compound & symmetry & system & expt. & functional & remark & result \\
\hline
YSc₂N₃ & I4/mmm, #139 & under biaxial strain of +2.4% in the (001) plane & - & PBEsol & without LO-TO splitting & highest-frequency Γ mode without LO–TO splitting 597 cm-1 \\
monoclinic zirconium dioxide & - & - & - & PBEsol & doubtful: the differences between the cells may be largely numerical noise or rounding & directionally averaged hole effective mass (harmonic mean) 2.381 m_0 \\
beta-zinc metaphosphate & - & +2% axial strain in the [100] direction & - & HSE06@PBE & - & calculated minimum direct energy gap 6.834 eV \\
CuInO2 & P4mm & at 9 GPa & CuInO2 (R-3m) at ambient pressure: volume 13.60 Å³/atom (diffraction) & SevenNet-l3i5 (machine-learned potential) & - & atomic volume 11.6 A^3/atom \\
Ta₂Ru₂Ni₃Si₈ & R3m, #160 & - & - & MACE-MPA-0 (machine-learned potential) & - & bulk modulus B 166 GPa \\
MnFePtNi & Pmmm, #47 & under biaxial strain of -1% in the (100) plane & - & PBEsol & not the ground state & cell parameter a 3.666 angstrom; unit-cell parameter b 3.592 angstrom; cell parameter along the c axis 3.636 angstrom; mass per unit volume 12.64 g/cm3; average nearest-neighbor distance 2.556 angstrom; shortest Fe nearest-neighbour distance 2.556 angstrom \\
Mg₃CdN₂I₂ & Cmm2, #35 & +0.8% axial strain in the [010] direction & - & PBEsol & - & atomic volume 22.1 A^3/atom \\
Li₂TaSbN₄ & C2/m, #12 & - & - & LDA & - & average electron effective mass 0.77 m_0 \\
Ti & Fm-3m & - & Ti (P63/mmc): longitudinal speed of sound 6.07 km/s (polycrystal, 295 K), transverse speed of sound 3125 m/s (298 K); Ti (phase not stated): Debye temperature 420 K (mostly from low-temperature calorimetry) & r2SCAN & - & longitudinal acoustic velocity (polycrystalline average) 6.040 km/s; v_t (polycrystal) 2.942 km/s; Debye temperature Θ_D from the average sound velocity 380.2 K \\
W₄Mo₃ & Fmmm, #69 & under biaxial strain of -0.5% in the (001) plane & - & EAM (force field) & - & strain energy per atom 1.294 meV atom⁻¹; average in-plane stress (tensile positive) -2.643 GPa \\
Co₄HfZrSi₄ & C2/m, #12 & under biaxial strain of -0.8% in the (001) plane & - & PET-OMat-S (machine-learned potential) & - & strain energy per atom 1.743 meV atom⁻¹; average in-plane stress (tensile positive) -2.629 GPa \\
ZnGe₂ZrO₅ & P3m1, #156 & - & - & rev-vdW-DF2 & - & calculated bandgap 0.29 eV \\
TiRu₂Al & Fm3̄m, #225 & using the TiNi₂Al cell parameters & - & r2SCAN & - & bulk modulus B 344 GPa \\
wurtzite beryllium oxide & P6₃mc, #186 & under biaxial strain of +1.6% in the (101̄0) plane & unstrained BeO (P63mc): band gap 10.6 eV & GW (G0W0 from LDA) & - & calculated minimum direct energy gap 10.29 eV \\
TaSi₄C₅ & R3m, #160 & - & - & r2SCAN & - & electronic density of states near the Fermi level (within about 0.2 eV) 0.245 states/eV per atom \\
La₂FeScO₆ & R3̄, #148 & - & - & r2SCAN & not the ground state & largest local magnetic moment (spin contribution) 4.116 μ_B \\
nickel arsenic sulfide & Immm, #71 & - & - & PBE & doubtful: it includes the strain energy of another functional's geometry & formation enthalpy -0.04 eV atom⁻¹ \\
MgHg₄SSe₄ & Imm2, #44 & - & - & PBEsol & - & atomic volume 27.6 A^3/atom \\
InAl₂NAs₂ & I4̄m2, #119 & - & - & LDA & - & lowest optical-branch frequency at the BZ center (negative for an imaginary mode) 56.20 cm-1 \\
Ge₂SSe & - & nanosheet & - & HSE06 & - & calculated minimum direct energy gap 1.283 eV \\
Ga4N3Cl3 & - & sheet & - & HSE06@PBE & doubtful & EA 3.78 eV \\
3R-niobium disulfide & - & - & - & GFN1-xTB (tight binding) & doubtful: it relaxed to a cell whose proportions differ from the given one's by over 8% & elastic stiffness constant C44 -18.98 GPa \\
Hf3TiO8 & I-42m & - & - & CHGNet 0.3.0 (machine-learned potential) & - & atomic volume 11.1 A^3/atom \\
LaAl₂BiO₆ & R32, #155 & - & - & PBE & - & average electron effective mass 0.33 m_0 \\
Se & P3121 & +1.5% biaxial strain in the (0001) plane & unstrained Se (trigonal, P3121): highest zone-centre phonon 233 cm⁻¹ (vibrational spectroscopy) & PBEsol+D3(BJ) & without LO-TO splitting & highest-frequency Γ mode without LO–TO splitting 202 cm-1 \\
La₂Sc₂SnSi & I4mm, #107 & under biaxial strain of -0.5% in the (001) plane & - & PBEsol & - & strain perpendicular to the (001) plane 0.318 % \\
HgGeCl₆ & - & nanosheet & - & PBE+SOC & - & ionization energy 7.24 eV \\
MnNiSb₂ & P3̄m1, #164 & - & - & SevenNet-l3i5 (machine-learned potential) & not the ground state & formation enthalpy -0.15 eV atom⁻¹ \\
LaAlRu & Imma, #74 & under biaxial strain of +1.5% in the (001) plane & - & PBE & - & electronic density of states near the Fermi level (within about 0.2 eV) 0.646 states/eV per atom; strain energy per atom 2.877 meV atom⁻¹; average in-plane stress (tensile positive) 1.657 GPa \\
Mo₃WS₈ & Imm2, #44 & - & - & GFN1-xTB (tight binding) & doubtful: it relaxed to a cell whose proportions differ from the given one's by over 8% & directionally averaged hole effective mass (harmonic mean) 0.942 m_0; VRH shear modulus G 27.92 GPa; aggregate Young's modulus Y (VRH) 71.80 GPa; ν (Hill average) 0.286 \\
Ge₂PBr & - & nanosheet, isotropic in-plane strain of -1.2% & - & HSE06 & - & EA 4.13 eV \\
Zn3CdF8 & Pm-3m & - & - & HSE06@PBE & - & calculated bandgap 5.11 eV \\